Computed values

tetragonal PbAlZn4Y4 (P4/m), under biaxial strain of -2.4% in the (100) plane; HSE06; mean atomic volume: 22.0 Å^3/atom
tetragonal CO2 (P4_2/mnm), at 4 GPa; r2SCAN+rVV10; mean atomic volume: 11.0 Å^3/atom; vs measured: CO2 (Pa-3) at ambient pressure: volume = 14.82 Å³/atom (150 K, diffraction)
hexagonal NbBaB4 (P6/mmm), fixed CaNbB4 cell; TM; D(E) averaged from about 0.2 eV below to about 0.2 eV above EF: 0.351 states/eV per atom
tetragonal InCdPt (P4/nmm); r²SCAN; mean atomic volume: 21.8 Å^3/atom
orthorhombic-I HfO2 (Pbca); GGA-PBEsol; mean atomic volume: 10.9 Å^3/atom; vs measured: volume = 11.04 Å³/atom (diffraction)
orthorhombic W13Cu3 (Amm2); EAM (force field); VRH shear modulus G: 129.2 GPa; E_VRH: 329.0 GPa; Poisson's ratio (Voigt–Reuss–Hill average): 0.274; polycrystalline longitudinal sound velocity: 4.894 km s⁻¹; S-wave velocity of the polycrystalline material: 2.732 km s⁻¹; ΘD (elastic): 363.4 K
hexagonal MnHf3Sc3TeSe (P-6), ferromagnetic; HSE06; D(E) averaged from about 0.4 eV below to about 0.4 eV above EF: 0.509 states/eV per atom; degree of spin polarisation around EF: -4.75 %; highest spin moment of any atom: 2.900 μB
monoclinic GaSbO4 (C2/m); LAK (remark: doubtful: it includes the strain energy of another functional's geometry); formation energy per atom: -1.82 eV atom⁻¹
tetragonal AgPdV2 (P4/mmm); GGA-PBEsol; formation energy per atom: 0.11 eV atom⁻¹
monoclinic NbInP2O8 (C2/m), at 3 GPa; r2SCAN+rVV10; mean atomic volume: 13.5 Å^3/atom
Fe2Ga2O5 (P-3m1); r2SCAN+rVV10; formation energy per atom: -1.70 eV atom⁻¹
rhombohedral SnSeHBr (R3m); r2SCAN+D3(BJ); D(E) averaged from about 0.2 eV below to about 0.2 eV above EF: 0.418 states/eV per atom; Fermi velocity averaged over the Fermi surface: 3.012 10⁵ m/s
monoclinic C6H8Cl2N2Ni (P2/c), at 1.5 GPa; r2SCAN+rVV10; mean atomic volume: 10.0 Å^3/atom
orthorhombic In2BSbAs2 (Imm2), uniaxial strain ∥ [100]: -0.5%; mBEEF; D(E) averaged from about 0.2 eV below to about 0.2 eV above EF: 0.100 states/eV per atom
gamma-InSe (R3m), uniaxial strain ∥ [1-100]: -1%; HSE06+D3; mean transverse strain ε_trans: 0.216 %
cubic Ag9NTe3 (Pm-3m); AM05; calculated Eg: 0.00 eV
β-CuCNS (R3m), -1% biaxial strain in the (10-10) plane; r²SCAN; calculated Eg: 2.39 eV; vs measured: unstrained CuCNS (beta, hexagonal (rhombohedral), R3m): band gap = 3.6 eV (powder, UV-visible absorption)
orthorhombic InS (Pnnm), uniaxial strain ∥ [100]: -3%; WC; calculated lowest direct band-gap energy E_dir: 1.667 eV; vs measured: unstrained InS (orthorhombic, Pnnm): smallest direct gap = 2.58 eV (single crystal, 10 K, optical absorption)
tetragonal Ir6AgNi (P4/mmm), fixed PtAgIr6 cell; r²SCAN; calculated Eg: 0.00 eV
orthorhombic Ni3Fe4Mn (Pmm2); MACE-MPA-0 (machine-learned potential); formation energy per atom: 0.01 eV atom⁻¹
Cd3ZnTe2Se2 (P1); HSE06; calculated Eg: 1.66 eV
tetragonal Au8Pd (I4/mmm); SG4; mean atomic volume: 16.6 Å^3/atom
RbCdCO3H (P-6m2), on the lattice of KCdCO3H; r²SCAN; electron effective mass: 0.37 m₀
monoclinic Pt4SiGe3 (Pm); GGA-PBEsol; mean atomic volume: 15.9 Å^3/atom